r2SCAN+rVV10 gives MnAu4 [I4/m] a density of states within about 0.2 eV of the Fermi level of 0.284 states/eV per atom, a spin polarisation near the Fermi level of -5.36 % and a largest spin moment on one atom of 4.330 μB. Experiment gives it an ordered moment of 4.15 μB (for Mn). PET-OMAD-S (machine-learned potential) predicts that Cu3KSSe [P3m1, trigonal] (remark: without LO-TO splitting) has a highest zone-center phonon of 411 cm⁻¹. r²SCAN gives Ga2Mg3Rh [Immm, orthorhombic] (uniaxially strained by +2% along [100], zero transverse strain) (remark: without LO-TO splitting) a highest zone-center phonon of 287 cm⁻¹. GGA-PBEsol gives Ge2S3Te [P3m1, trigonal] a density of states within about 0.2 eV of the Fermi level of 0.357 states/eV per atom. MACE-MPA-0 (machine-learned potential) predicts that Ba2IrNZn [P4/mmm, tetragonal] has an elastic constant C44 of 16.27 GPa, a Poisson's ratio (Hill average) of 0.307, a longitudinal speed of sound in a polycrystal of 3.109 km/s, a transverse speed of sound in a polycrystal of 1.639 km/s and an elastic Debye temperature of 182.3 K. DD-r2SCANH predicts that Hf2O8PbSi [Cmm2, orthorhombic] has a calculated smallest direct gap of 3.687 eV. DFT-LDA predicts that CdMg3Zn [Imm2, orthorhombic] (at 2 GPa) has a density of states within about 0.2 eV of the Fermi level of 0.302 states/eV per atom. GGA-PBEsol predicts that 8H-ZnS [P63mc] (remark: without LO-TO splitting) has a highest zone-center phonon of 339 cm⁻¹. As measured, ZnS (F-43m) has a highest zone-centre phonon of 276.9 cm⁻¹ (inelastic neutron scattering at room temperature). AM05 gives LiLa2CuO2Se2 [P-4m2] a calculated smallest direct gap of 1.869 eV. HSE gives I2K [C2/m, monoclinic] a volume of 54.1 Å³ per atom. optB88-vdW predicts that I6RbSr2Tl [R3, rhombohedral] has a volume of 48.4 Å³ per atom. EAM (force field) predicts that Co3W [I4/mmm, tetragonal] (remark: doubtful: it relaxed to a cell whose proportions differ from the given one's by over 8%) has a volume of 12.2 Å³ per atom. In experiments on Co3W (P63/mmc), the volume is 11.69 Å³/atom (diffraction).